First-principles data

BaNH in No. 107 | HSE | calculated direct gap Eg^dir 2.69 eV
Y2RuIn in Fm-3m | r²SCAN | volume per atom 22.8 Å³ per atom
rhombohedral graphitic C₃N₄ in No. 160 | HSE | calculated band gap 2.80 eV
Sc₂HfSe₃S in No. 38 | r2SCAN+rVV10, for the best-conducting or the mean polarisation (remark: above a zero of ε1 at 1.74 eV that is too damped to count) | energy of the lowest-lying plasmon mode for the most conducting or the mean polarization 19.60 eV
Tl₂CaZrS₄ in No. 15 | r2SCAN, averaged at 300 K | direction-averaged hole mass 0.35 mₑ
alpha-TiNBr in No. 59 | rev-vdW-DF2 | crystallographic density Dx 4.28 g/cm³ | decomposition energy (negative if stable) -28 meV per atom
Ba3SnS4 in R3m | HSE | calculated band gap 2.05 eV
BaMg2Cd4 in I4/mmm | r2SCAN+rVV10 | crystallographic density Dx 6.10 g/cm³ | decomposition energy (negative if stable) -9 meV per atom | crystal binding energy relative to isolated atoms 1.85 eV per atom | density of states at the Fermi level 0.32 per eV per atom
ThFe₂B₆ in No. 71 | GGA-PBEsol | fully quasi-harmonic average linear thermal expansivity at 300 K using the PBEsol functional 6.0 ppm/K | proportion of the expansion from γ > 0 modes offset by γ < 0 modes at 300 K in PBEsol 0.0 %
Tl₂ZnS₄ in No. 11 | r2SCAN+rVV10 | crystallographic density Dx 5.96 g/cm³ | decomposition energy (negative if stable) 87 meV per atom | crystal binding energy relative to isolated atoms 3.05 eV per atom
TiMo in No. 227 | GGA-PBEsol | crystallographic density Dx 7.73 g/cm³ | density of states at the Fermi level 1.60 per eV per atom
zircon-type ScPO₄ in No. 141 | r2SCAN+D4 | volume per atom 10.4 Å³ per atom [lab value: volume 10.50 Å³/atom (diffraction)]